We ran vdW-DF-C09 on NbReS2Se2 (P3m1) and found that its density of states N(E) averaged over approximately E_F ± 0.2 eV is 0.770 states/eV per atom and its largest on-site spin moment is 0.002 μ_B. We ran DFT (PBE) on TiAs (P63/mmc) and found that its density of states N(E) averaged over approximately E_F ± 0.2 eV is 0.432 states/eV per atom. As measured, unstrained CoPd (alloy, Fm-3m) has an ordered moment of 2 μB (for Co, neutron diffuse scattering). When CoPd (R-3m) (-1.5% uniaxial strain along [0001], other dimensions held) is calculated with RPBE, the density of states N(E) averaged over approximately E_F ± 0.2 eV is 1.067 states/eV per atom, the mean Fermi velocity ⟨v_F⟩ is 3.574 10⁵ m/s, the near-E_F spin polarization is -75.30 % and the largest on-site spin moment is 1.892 μ_B. We ran DFT (PBEsol) on SnSi3CGe3 (Amm2) ([010] axis strained uniaxially by +2%) and found that its density of states N(E) averaged over approximately E_F ± 0.2 eV is 0.250 states/eV per atom. We ran DFT (PBE) on Cu2NiSn (Pm) (strained +1.5% in shear between [001] and [010]) and found that its density of states N(E) averaged over approximately E_F ± 0.2 eV is 0.431 states/eV per atom. We ran DFT (PBEsol) on MnP-type NiGe and found that its density of states N(E) averaged over approximately E_F ± 0.2 eV is 0.275 states/eV per atom. When NbMoSe2Te2 (P3m1) is calculated with rev-vdW-DF2, the density of states N(E) averaged over approximately E_F ± 0.2 eV is 0.571 states/eV per atom. In the lab, Fe3Al (phase not stated) shows an ordered moment of 1.46 μB (for Fe, Fe_A site, simple-cubic sublattice, neutron diffraction). We ran DFT (r2SCAN) on L12 Fe3Al and found that its density of states N(E) averaged over approximately E_F ± 0.2 eV is 0.387 states/eV per atom, its mean Fermi velocity ⟨v_F⟩ is 3.651 10⁵ m/s, its near-E_F spin polarization is -43.86 % and its largest on-site spin moment is 2.535 μ_B. We ran DFT (PBE) on A15 Mo3Ga (Pm-3n) ([001] axis strained uniaxially by -0.75%) and found that its density of states N(E) averaged over approximately E_F ± 0.2 eV is 0.457 states/eV per atom, its E(ε) − E(0) is 1.093 meV/atom and its applied uniaxial stress (σ > 0 for tension) is -2.830 GPa. When V3Cr3Ga2 (Pmm2) is calculated with DFT (PBE), the density of states N(E) averaged over approximately E_F ± 0.2 eV is 1.030 states/eV per atom. When Hf2ZrRuN4 (Pmmm) (biaxial ε_∥ = +1.6%, (001) plane) is calculated with DFT (PBEsol), the density of states N(E) averaged over approximately E_F ± 0.2 eV is 0.344 states/eV per atom. We ran RPBE on NbV2MoSe6 (R3) (remark: doubtful) and found that its density of states N(E) averaged over approximately E_F ± 0.2 eV is 0.659 states/eV per atom, its near-E_F spin polarization is 17.34 % and its largest on-site spin moment is 1.394 μ_B.